Task: estimate the r²SCAN result for Ga4PSb3 (P-43m).
Answer: Vickers hardness (empirical model) 5.766 GPa, longitudinal sound speed in the polycrystalline material 4.575 km s⁻¹, v_t (polycrystal) 2.687 km s⁻¹ and Θ_D (elastic) 297.4 K

Task: estimate the HISS result for ordered InTe₀.₇₅S₀.₂₅ (Fmm2) (remark: doubtful: the cell and its end members may not have kept one structure).
Answer: mixing energy relative to InTe and InS in the I4/mcm structure 17.86 meV/atom

Task: estimate the r²SCAN result for Ni₂Mo₃Ru₃ (P4mm).
Answer: length of lattice vector a 3.772 Å, cell length c 7.634 Å, mass density 10.83 g cm⁻³, average nearest-neighbor distance 2.598 Å and mean interatomic distance between molybdenum and its 12 nearest neighbouring atoms 2.709 Å

Task: estimate the HISS result for NaIn2BiI6 (R3).
Answer: elastic stiffness c13 9.66 GPa, elastic stiffness c33 12.75 GPa, elastic stiffness c44 4.45 GPa and VRH Poisson's ratio 0.384

Q: What does PET-OMat-S (machine-learned potential) give for the (110) surface of Sc5ZrRh4 (P4/mmm) (6.8 Å film)?
A: The E_surf is 1.44 J m⁻².

Task: estimate the r²SCAN result for Al₄Ag₄CaSr (Imma).
Answer: mean atomic volume 21.3 A^3/atom

Task: estimate the rVV10 result for As_{S} (site 2 of 3) in Sn₂Hf₃S₃Se₇ (P3m1) (on 1 of 9 sublattice sites).
Answer: substitution energy 2.62 eV

Task: estimate the r²SCAN result for neutral In_{Ga} (site 3 of 3) in GaInAsSb (Pmm2) (supercell of 24 atoms).
Answer: average nearest-neighbor outward relaxation at the defect site 0.129 Å and maximum change in position of a host atom 0.131 Å

Task: estimate the r²SCAN result for Pb6STe5 (P-3m1).
Answer: length of lattice vector a 4.554 Å and cell length c 22.30 Å

Q: What does HSE06 give for Ga_{Cu} in copper indium telluride (I-42d) (on 1 of 8 sublattice sites)?
A: The calculated widest DOS gap near the Fermi level E_F is 0.403 eV and the maximum local spin moment is 0.000 μ_B.
In experiments on undoped CuInTe2 (I-42d), the band gap is 0.97 eV (single crystal, 293 K, absorption edge from transmission and reflection).

Q: What does PBEsol give for the (11-20) surface of Pd3Au2In2Sn (R3m) (8.8 Å film) (remark: doubtful: the cells may differ in a second way, such as a distortion that only some of them made, so their differences needn't come from the stated change)?
A: The near-Fermi-level density of states (DOS, window half-width ≈ 0.2 eV) is 0.421 states/eV per atom.

Q: What does PET-OMat-S (machine-learned potential) give for neutral V_{Ru} (12-fold site) in Ru₂Si (C2/m) (silicon-rich, 36 atoms/cell)?
A: The defect formation energy is 1.92 eV.

Q: What does SOGGA give for Pb_{Si} (site 5 of 7) in ordered Sn₀.₂₅Ge₀.₃₁₂₅Si₀.₄₃₇₅ (P3m1) (on 1 of 21 sublattice sites) (remark: doubtful: it includes the strain energy of another functional's geometry)?
A: The substitution energy is 0.51 eV.

Task: estimate the HSE06 result for neutral V_{O} (site 3 of 3) in PbTiSr₂O₆ (P2₁/c) (40-atom supercell, referenced to the pure elements).
Answer: defect formation energy 1.98 eV

Task: estimate the r²SCAN result for the (110) surface of Ti3GeC (Cmcm) (12.1 Å film).
Answer: average nearest-neighbor distance 2.185 Å, film thickness (nucleus to nucleus) 11.09 Å and shortest interatomic distance 1.946 Å

Task: estimate the r²SCAN result for a neutral Sn vacancy in rock-salt SnSe (Fm-3m) (32-atom cell, Sn-rich) (remark: doubtful).
Answer: defect formation energy 0.60 eV